DFT results

Q: What does GGA-PBE give for CuCo₂Ni (Pmm2) (sheared by +3.38% between the [100] and [001] axes) (remark: doubtful)?
A: The shear stress is 2.417 GPa.

Q: What does LDA give for Ti₃MoS₈ (P6̄m2) (remark: doubtful)?
A: The density of states within about 0.4 eV of the Fermi level is 0.293 states/eV per atom.

Q: What does HSE06 give for BaSrFeBiO₆ (F4̄3m) (external pressure of 4 GPa) (remark: not the ground state)?
A: The largest spin moment on one atom is 3.095 μB.

Task: estimate the GGA-PBEsol result for MgZnGe₂O₆ (R3).
Answer: energy of formation -1.95 eV/atom

Q: What does GGA-PBE give for Ni₂AuSn (Pm3̄m)?
A: The bulk modulus is 142 GPa.

Task: estimate the GGA-PBEsol result for BaZrS₃ (barium zirconium sulfide) (P6₃/mmc).
Answer: volume 24.3 Å³/atom

Q: What does WC give for rhombohedral BTO ((101̄0) plane strained biaxially by -0.8%)?
A: The energy relative to the unstrained cell is 1.143 meV/atom and the mean in-plane stress, positive in tension is -2.028 GPa.

Task: estimate the GGA-PBEsol result for Y₂O₃ (yttria) (R3m).
Answer: volume 14.9 Å³/atom
Measurements on Y2O3 (Ia-3) find a volume of 14.91 Å³/atom (diffraction).

Task: estimate the LAK result for CoNiGeSi (Pm) ((001) plane strained biaxially by +2%).
Answer: density of states within about 0.4 eV of the Fermi level 0.321 states/eV per atom

Task: estimate the AM05 result for ThAl (Cmcm) (+1.2% uniaxial deformation along [100]).
Answer: density of states within about 0.2 eV of the Fermi level 0.998 states/eV per atom, mean Fermi velocity 3.555 10⁵ m/s, energy relative to the unstrained cell 0.528 meV/atom and uniaxial stress, positive in tension 0.683 GPa

Q: What does LDA give for B2 LaZn ((111) plane strained biaxially by -2%) (remark: without LO-TO splitting)?
A: The top optical phonon is 131 cm-1.

Task: estimate the HSE06@PBE result for Ga2AlAs3 (Imm2) (+1.6% biaxial strain in the (001) plane, other dimensions held).
Answer: computed smallest direct gap 1.292 eV

Q: What does HSE06 give for GeSi₂O₆ (C2) ((001) plane strained biaxially by -1.2%)?
A: The computed smallest direct gap is 6.941 eV.

Q: What does PBE+D3(BJ) give for BiSb₃SeTe₅ (R3m) (sheared by +1.5% between the [100] and [010] axes)?
A: The mean distance to the nearest neighbour is 3.001 Å, the shortest distance from Bi to its first shell of neighbours is 2.887 Å and the longest distance from Bi to its first shell of neighbours is 3.218 Å.

Task: estimate the GGA-PBE result for C15 ZrMn₂ (Fd3̄m) (ferromagnetic (001) planes stacked antiferromagnetically).
Answer: density 7.607 g/cm³ and mean distance to the nearest neighbour 2.607 Å

Task: estimate the LAK result for Ta₃VO₁₀ (Pm) (external pressure of 12 GPa).
Answer: computed smallest direct gap 2.288 eV

Task: estimate the PBE+D3(BJ) result for HfZrS₄ (P2/m).
Answer: mean distance from the Zr site to its 6 nearest neighbours 2.556 Å

Task: estimate the GGA-PBE result for ScN (scandium mononitride) (Fm3̄m) (with the lattice vectors of TbN).
Answer: bulk modulus 56 GPa

Task: estimate the LDA result for GaAlN₂ (P3m1) (sheared by +2.25% between the [112̄0] and [11̄00] axes).
Answer: mean distance to the nearest neighbour 1.895 Å, shortest distance from Al to its first shell of neighbours 1.887 Å and longest distance from Al to its first shell of neighbours 1.898 Å

Q: What does PBE+U give for MnV₂O₆ (manganese metavanadate) (C2/m)?
A: The largest spin moment on one atom is 4.417 μB.

Task: estimate the rev-vdW-DF2 result for Fe₂SSe (P4mm).
Answer: volume 17.0 Å³/atom

Q: What does GGA-PBEsol give for HfZrNi6 (P-6m2)?
A: The density of states within about 0.2 eV of the Fermi level is 0.254 states/eV per atom.

Q: What does r²SCAN give for W3Ta4 (R-3m)?
A: The density of states within about 0.2 eV of the Fermi level is 0.852 states/eV per atom.

Task: estimate the PET-OMat-S (machine-learned potential) result for CrFePt2Ni4 (Pmmm).
Answer: shear modulus (Hill average) 94.54 GPa, Young's modulus (Hill average) 236.9 GPa, Poisson's ratio (Hill average) 0.253, longitudinal speed of sound in a polycrystal 4.835 km/s, transverse speed of sound in a polycrystal 2.781 km/s and elastic Debye temperature 396.8 K